First-principles data

Formula & Space group & System & Method & Remark & Result & experimental value \\
\hline
YCI & - & tellurium on the iodine site (Te_I) in a sheet, 1/8 substitution & revPBE & doubtful: it includes the strain energy of another functional's geometry & ΔE_sub 0.8 eV & - \\
IrNiSi4 & C2/m & - & PET-OMat-S (machine-learned potential) & - & V/N 15 Å³/atom & - \\
rock-salt CrN & Fm-3m & Mo substituting for Cr, 1 in 16 & GGA-PBEsol & not the ground state & cell parameter a 4.076 angstrom; doped-site bond distance d_avg, averaged over the 6 nearest neighbours 2.099 angstrom; volumetric strain based on volume per atom 1.114 % & - \\
Sb2Se2Te & - & Si substituting for Sb (next to 6 Se) in a sheet, under -1.6% of biaxial strain in its plane, 12.5% Si & HSE & doubtful & E_vac − E_CBM 5.0 eV & - \\
HfSSe & P-3m1 & sheet, 3 layers & GGA-PBEsol & - & theoretical minimum direct band gap 1.542 eV & - \\
InGa₂AlAs₄(112̄0) slab & R3m & 10.3 Å thick film & AM05 & - & theoretical minimum direct band gap 0.984 eV & - \\
CaCuAlSb₂ & P3m1 & - & GGA-PBEsol & - & lowest zone-center optical phonon frequency (negative if imaginary) 54.12 cm⁻¹ & - \\
GeCrTe₃ & R3̄ & - & LDA+U & - & magnetization M 0.6 μB/atom & net moment 0.6 μB/atom (roughly, at 2 K, by SQUID magnetometry, on a single crystal) \\
epsilon-gallium selenide & - & nanosheet, 1L & GLLB-SC & - & theoretical band gap 3.3 eV & GaSe (trilayer, P-6m2): band gap 2.3 eV (few layers, film, 3 layers, scanning tunnelling spectroscopy) \\
ScAu₂ & I4/mmm & - & GGA-PBEsol & - & density of states within about 0.4 eV of the Fermi energy 0.344 states/eV per atom & - \\
TaNb₂CN₂ & P6̄m2 & neutral carbon vacancy (V_C), 24-atom supercell, +1.5% in-plane biaxial strain, (0001)-oriented in the ordered crystal's frame & optB88-vdW & - & density of states within about 0.4 eV of the Fermi energy 0.345 states/eV per atom & - \\
HgGeBr₅Cl & - & nanosheet & GGA-PBEsol & doubtful: the cell and its end members may not have kept one structure & mixing energy relative to isostructural HgGeCl₆ and HgGeBr₆ sheets -0.966 meV per atom & - \\